chalcopyrite lithium gallium ditelluride by vdW-DF2 → formation energy from the elements -0.69 eV atom⁻¹
A15 V3Ge (Pm-3n) by PBEsol, at 300 K with vibrations, on the crystal relaxed again in that → volume 13.1 Å3/atom; vs expt.: volume 13.48 Å³/atom (diffraction)
β-Mo$_{2}$Bi$_{2}$O$_{9}$ by LAK → calculated band gap E$_{g}$ 3.28 eV; vs expt.: optical gap 2.7 eV (direct transition assumed, diffuse reflectance Tauc plot)
L12 AuCu$_{3}$ by BLYP → a-axis length 3.864 Å; vs expt.: a = 3.748 Å (AuCu3 I, 291 K, X-ray diffraction)
ZrCuRbSe$_{3}$ (Cmcm), lattice parameters and atomic positions from r2SCAN+rVV10 by r2SCAN0 → calculated band gap E$_{g}$ 1.85 eV; vs expt.: band gap 0.95 eV (diffuse reflectance)
BaSrTi2O6 (Fm-3m) by BLYP → formation energy from the elements -3.22 eV atom⁻¹
B20 AlPt by revPBE+D3 → formation energy from the elements -1.06 eV atom⁻¹; vs expt.: formation enthalpy -199.9 kJ/mol (quoted from the de Boer and Pretorius compilations)
α-SnS (Pnma) by DFT (PBE) → a-axis length 11.412 Å, cell length b 4.016 Å, c lattice constant 4.475 Å; vs expt.: a = 11.19, b = 3.98, c = 4.33 Å (295 K, synchrotron powder XRD, on the paper's own axes)
chalcopyrite cadmium silicon diarsenide (I$\bar{4}$2d) by RPBE → volume 25.5 Å3/atom
CoGa3 (P42/mnm) by PBE0 → magnetic moment per atom 0.00 μ_B/atom
CuFeS2 (I-42d), on the r2SCAN structure by PBE0 → calculated band gap E$_{g}$ 2.27 eV; vs expt.: band gap 0.53 eV
disodium peroxide (Na$_{2}$O$_{2}$) (P$\bar{6}$2m) by r2SCAN meta-GGA → formation energy from the elements -1.22 eV atom⁻¹; vs expt.: formation enthalpy -510.9 kJ/mol (298 K)
cotunnite-type strontium dihydride (Pnma) by revTPSS → a-axis length 6.310 Å, cell length b 3.836 Å, c lattice constant 7.265 Å; vs expt.: a = 6.361, b = 3.857, c = 7.303 Å (293 K, diffraction, on the paper's own axes)
PbAlO(BO3) (Pnma) by rVV10 → volume 11.8 Å3/atom; vs expt.: volume 11.33 Å³/atom (diffraction)
rhombohedral silver tantalate (R3c), geometry: r2SCAN by B3LYP → calculated E$_{g}$ (direct) 3.88 eV
CdI2-type MgI2 (P-3m1) by B3LYP (remark: it relaxed far from the starting structure) → a-axis length 4.264 Å, c lattice constant 11.267 Å; vs expt.: a = 4.14, c = 6.9 Å (CdI2 type)